crystal, symmetry, case, expt., functional, result
half-Heusler TiPtSn, F-43m, -, a = 6.16 Å (diffraction), vdW-DF3-opt2, lattice constant a 6.188 Å
NbSe3, P21/m, -, -, r2SCAN+rVV10, net magnetic moment 0.00 μB per atom
Cu3PS4, Pmn21, on the r2SCAN structure, -, B3LYP, calculated least direct gap 2.66 eV
rock-salt CaSe, Fm-3m, -, zone-centre LO phonon = 220 cm⁻¹, B3LYP, highest phonon at Γ with LO-TO splitting 257 cm⁻¹; LO phonon at Γ 257 cm⁻¹